## Si$_3$CGe$_2$ [P$\bar{4}$m2, no. 115]
MACE-MPA-0 (machine-learned potential) results
remark: doubtful: it relaxed to a cell whose proportions differ from the given one's by over 8%
volume: 17.2 A^3/atom

## In$_4$AuNiLa$_{12}$ [P$\bar{6}$2m, no. 189]
optPBE-vdW results
ΔE$_f$: -0.40 eV per atom

## carbon [C2/m, no. 12]
PBEsol results
average electron effective mass: 0.45 mₑ
measured: C (diamond, Fd-3m): electron mass 0.386 m_e (single crystal, conductivity, time-resolved cyclotron resonance)

## FePt3 [Cmcm]
PBEsol results
remark: not the ground state
ΔE$_f$: -0.14 eV per atom
measured: FePt3 (Pm-3m): formation enthalpy -82.6 kJ/mol (give or take 0.024)

## Ni$_4$P$_2$O$_9$ [Pnma, no. 62]
r²SCAN results
ΔE$_f$: -1.74 eV per atom

## SiH$_2$Br$_2$ [C2/c, no. 15]
r2SCAN+D3(BJ) results
hole effective mass (harmonic mean over directions): 2.821 mₑ

## NbRu2Al [P4/mmm], -0.5% biaxial strain in the (100) plane
r²SCAN results
volume: 14.5 A^3/atom
measured: unstrained NbRu2Al (Fm-3m): volume 14.43 Å³/atom (diffraction)

## Sn$_3$AuSr [I4mm, no. 107]
HSEsol results
calculated electronic band gap: 0.00 eV

## InB2N3 [P63/m], at 3 GPa
optB88-vdW results
volume: 10.7 A^3/atom

## AgAlSiS4 [I-4]
MS0 results
hole effective mass (harmonic mean over directions): 1.646 mₑ

## LaCN$_2$Cl [P2$_1$/m, no. 11], (001)-plane biaxial strain: -2.4%
MACE-MPA-0 (machine-learned potential) results
volume: 15.7 A^3/atom
measured: unstrained LaCN2Cl (P21/m): volume 15.92 Å³/atom (diffraction)

## CrMoSb$_4$ [Cm, no. 8], (001)-plane biaxial strain: +1.2%
HISS results
magnetization M: 0.00 Bohr magnetons per atom